First-principles data

- Al3CoZr2 (space group R-3m, rhombohedral): r²SCAN maximum magnetic moment on an individual atom 1.52 Bohr magnetons, saturation magnetisation μ_0M_s 0.00 T, magnitude of the spin polarization at the Fermi level 0.00 %, magnetic energy difference ΔE = E_other − E_FM (lowest-energy other order) -43 meV per magnetic atom
- Zr2ScSb (space group P42/mmc, tetragonal): r²SCAN (remark: the magnetic order is undecided) maximum magnetic moment on an individual atom 0.07 Bohr magnetons, saturation magnetisation μ_0M_s 0.01 T, magnitude of the spin polarization at the Fermi level 0.00 %, magnetic energy difference ΔE = E_other − E_FM (lowest-energy other order) 0.0 meV per magnetic atom
- Fe7Li5O12 (space group C2, monoclinic): HSE06 maximum magnetic moment on an individual atom 4.00 Bohr magnetons, saturation magnetisation μ_0M_s 0.70 T, magnetic energy difference ΔE = E_other − E_FM (lowest-energy other order) -40 meV per magnetic atom
- VMg31O32 (space group Pm-3m, cubic): r2SCAN0 (remark: the magnetic order is undecided) maximum magnetic moment on an individual atom 2.25 Bohr magnetons, saturation magnetisation μ_0M_s 0.06 T
- FeMn8Sr8Na7H48 (space group P1, triclinic): r²SCAN (remark: the magnetic order is undecided) maximum magnetic moment on an individual atom 2.86 Bohr magnetons, saturation magnetisation μ_0M_s 0.22 T, magnetic energy difference ΔE = E_other − E_FM (lowest-energy other order) 0.0 meV per magnetic atom
- Ir7FeSr24O48 (space group P-1, triclinic): r²SCAN (remark: the magnetic order is undecided) maximum magnetic moment on an individual atom 2.41 Bohr magnetons, saturation magnetisation μ_0M_s 0.00 T, magnetic energy difference ΔE = E_other − E_FM (lowest-energy other order) -13 meV per magnetic atom
- Rh3Fe4Zn4MgO16 (space group C2/m, monoclinic): HSE06 (remark: the magnetic order is undecided) maximum magnetic moment on an individual atom 4.04 Bohr magnetons, saturation magnetisation μ_0M_s 0.04 T, magnetic energy difference ΔE = E_other − E_FM (lowest-energy other order) -14 meV per magnetic atom
- WGdGe (space group P4/nmm, tetragonal): r²SCAN maximum magnetic moment on an individual atom 7.22 Bohr magnetons, saturation magnetisation μ_0M_s 1.46 T, magnitude of the spin polarization at the Fermi level 36 %, magnetic energy difference ΔE = E_other − E_FM (lowest-energy other order) 8 meV per magnetic atom
- spinel ZnFe2O4 (space group Fd-3m): HSE06 maximum magnetic moment on an individual atom 4.06 Bohr magnetons, saturation magnetisation μ_0M_s 1.55 T [measured: ordered moment 3 μB (single crystal, for Fe, 6 K, single-crystal neutron diffraction); ZnFe2O4 (spinel, Fd-3m): saturation magnetisation 0.197 T (film, nanostructure, sputtered, annealed 400 C in air, nanocrystalline, cation-disordered, field in plane)]
- krautite (MnHAsO4·H2O): r2SCAN+U+rVV10 maximum magnetic moment on an individual atom 4.25 Bohr magnetons, saturation magnetisation μ_0M_s 0.00 T, magnetic energy difference ΔE = E_other − E_FM (lowest-energy other order) -4 meV per magnetic atom
- Cu16Gd15LaO48 (space group R32, rhombohedral): r2SCAN+U (remark: the magnetic order is undecided) maximum magnetic moment on an individual atom 6.86 Bohr magnetons, saturation magnetisation μ_0M_s 0.09 T
- ZrTiTe3 (space group P21/m): r2SCAN+rVV10 (remark: the magnetic order is undecided) maximum magnetic moment on an individual atom 0.81 Bohr magnetons, saturation magnetisation μ_0M_s 0.00 T, magnitude of the spin polarization at the Fermi level 0.00 %, magnetic energy difference ΔE = E_other − E_FM (lowest-energy other order) -3 meV per magnetic atom